DFT results

## SrCa₆Cd (P4/mmm), (001) in-plane biaxial strain of +0.8%
DFT (PBEsol) results
volume: 37.7 Å³/atom

## SrTiO3 (P63/mmc)
DFT (r2SCAN) results
volume: 12.3 Å³/atom
measured: SrTiO3 (Pm-3m): volume = 11.91 Å³/atom (diffraction)

## Pb₃Si₅ (Pmm2), [100] axis strained uniaxially by +0.5%
MACE-MPA-0 (machine-learned potential) results
volume: 27.5 Å³/atom

## HfZrS₃O (Pm)
MACE-MPA-0 (machine-learned potential) results
volume: 19.8 Å³/atom

## In₂GaAlAs₄ (Pm)
DFT (PBE) results
volume: 26.4 Å³/atom

## strontium bromide (SrBr₂) (P4₂/mnm)
SCAN results
volume: 39.0 Å³/atom
measured: SrBr2 (P4/n): volume = 32.22 Å³/atom (diffraction)

## NiBi2HfO6 (R3)
MACE-MPA-0 (machine-learned potential) results
volume: 13.6 Å³/atom

## Ti₃Mo₃Co₇ (R3m)
r2SCAN+rVV10 results
volume: 12.4 Å³/atom

## bismuth antimonide (BiSb) (R3m)
PBE+D3(BJ) results
volume: 32.9 Å³/atom

## 1T-SnSSe, P3m1-ordered, unlike-pair fraction 50%
rev-vdW-DF2 results
volume: 24.6 Å³/atom

## CoPb₃Bi (P4₂/mnm)
DFT (PBE) results
volume: 26.9 Å³/atom

## Au₃Ag₃Sb₂ (P-6m2)
PET-OMat-S (machine-learned potential) results
volume: 19.9 Å³/atom

## TiZnGa₂ (P4/mmm), [001] axis strained uniaxially by +1.5%
PET-OMat-S (machine-learned potential) results
volume: 15.5 Å³/atom

## yttrium trihydride (YH₃) (Fm-3m), (001) in-plane biaxial strain of -1.2%
AM05 results
volume: 8.3 Å³/atom
measured: unstrained YH3 (P-3c1): volume = 9.57 Å³/atom (diffraction)

## SiPbN2F2 (Cmmm)
AM05 results
volume: 12.1 Å³/atom

## Zr₂GeSiO₈ (I-4), [110] axis strained uniaxially by -2.4%
rigid-ion Morse (force field) results
volume: 10.1 Å³/atom

## LaAsTe₃ (P2₁/m), [100] axis strained uniaxially by -1.5%
DFT-LDA results
volume: 29.0 Å³/atom

## MgZn₂O₃ (I-4m2), (100) in-plane biaxial strain of -0.5%
PET-MAD-S 1.6 (machine-learned potential) results
volume: 11.7 Å³/atom

## YSc₂N₃ (P-3m1), [1-100] axis strained uniaxially by +0.8%
DFT (PBEsol) results
volume: 12.3 Å³/atom

## monoclinic WO3 (P21/c)
DFT (PBEsol) results
volume: 13.7 Å³/atom
measured: volume = 13.24 Å³/atom (diffraction)

## Sr2CrN3 (P-1), at 3 GPa
DFT (PBEsol) results
volume: 14.8 Å³/atom
measured: Sr2CrN3 (P-1) at ambient pressure: volume = 15.60 Å³/atom (173 K, diffraction)

## ScCu2GaO4 (P-3m1), -1.5% biaxial strain in the (0001) plane
DFT (PBE) results
volume: 11.9 Å³/atom

## Al₄As₃Sb (R3m)
GFN1-xTB (tight binding) results
volume: 22.6 Å³/atom

## skutterudite LaOs₄P₁₂
DFT (PBE) results
volume: 15.9 Å³/atom